Calculated properties

## GaB5N4As2 in Amm2
GFN1-xTB (tight binding) results
cell volume per atom: 12.4 Å^3/atom

## VRu$_2$NbO$_8$ in Pm
PET-OMat-S (machine-learned potential) results
cell volume per atom: 11.1 Å^3/atom

## HfMoCN in R3m
PBE results
cell volume per atom: 11.2 Å^3/atom

## TaW$_2$Mo$_2$C$_5$ in P3m1, at 1.5 GPa
r2SCAN results
cell volume per atom: 10.5 Å^3/atom

## Ga3AlP4 in P3m1
GFN1-xTB (tight binding) results
cell volume per atom: 22.2 Å^3/atom

## PbGe$_5$C$_2$ in P3m1, at 16 GPa
SevenNet-0 (machine-learned potential) results
cell volume per atom: 15.6 Å^3/atom

## Ge$_2$SnTiO$_6$ in P4/mmm
PBE results
cell volume per atom: 12.6 Å^3/atom

## Fe6SnGe2Si3 in P3m1, +1.2% uniaxial strain along [0001]
PBEsol results
cell volume per atom: 13.6 Å^3/atom

## Zn5Se2Te3 in R3m, -2.4% biaxial strain in the (0001) plane
MACE-MPA-0 (machine-learned potential) results
cell volume per atom: 26.5 Å^3/atom

## rutile TiO2 in P42/mnm
PBEsol results
cell volume per atom: 10.3 Å^3/atom
measured: volume 10.39 Å³/atom (300 K, diffraction)

## ordered Sn$_{0.25}$Ge$_{0.25}$Si$_{0.5}$O$_2$ in Pmmm, +2.4% uniaxial strain along [010]
MACE-MPA-0+D3(BJ) (machine-learned potential) results
cell volume per atom: 9.7 Å^3/atom

## 21R-ZnS, started as R3m (form 1)
PBEsol results
cell volume per atom: 19.2 Å^3/atom
measured: ZnS (16-layer polytype, P63mc): volume 19.78 Å³/atom (diffraction)